First-principles data

Task: estimate the vdW-DF-cx result for SrO2 (I4/mmm).
Answer: theoretical least direct gap 3.01 eV

Q: What does RPBE give for HoCoO₃ (Pnma, no. 62)?
A: The volume is 10.7 Å³ per atom.
Measurements on it find a volume of 10.27 Å³/atom (diffraction).

Q: What does HSE06, corrected for spin-orbit coupling give for double perovskite Ba₂CoWO₆?
A: The theoretical band gap is 3.03 eV.
Experimentally, it has an optical gap of 2.32 eV (powder, surface photovoltage at room temperature).

Q: What does LAK give for Ru2VGe (Fm-3m)?
A: The volume is 13.8 Å³ per atom.